Calculated properties

Q: What does CAM-B3LYP give for Ba2IrO4 in P4/mmm (remark: not the ground state)?
A: The calculated widest gap near the Fermi level is 4.897 eV, the calculated gap between filled and empty levels is 4.897 eV and the largest spin moment on one atom is 1.475 μB.
Experiment gives Ba2IrO4 (I4/mmm) a band gap of 0.11 eV (film, 295 K, optical absorption edge) and an ordered moment of 0.34 μB (for Ir, muon spin rotation).

Q: What does OFR2 give for Sb at the Ta position (SbTa) in D022 tantalum trialuminide (1 out of 9) (remark: doubtful: it includes the strain energy of another functional's geometry)?
A: The substitution energy is 4.45 eV.

Task: estimate the DFT-r2SCAN result for Al at the Sn position (AlSn) in SnMnAg2S4 in I-4, no. 82 (1 out of 4).
Answer: lattice constant a 5.752 Å, lattice constant c 11.14 Å, mean distance from the doped site to its 4 nearest neighbours 2.263 Å and change in volume per atom -2.356 %

Task: estimate the DFT-r2SCAN result for the (010) facet of ordered TaNiGe0.5Si0.5 in Pmc21, no. 26 (14.1 Å thick film).
Answer: surface energy 2.56 J/m2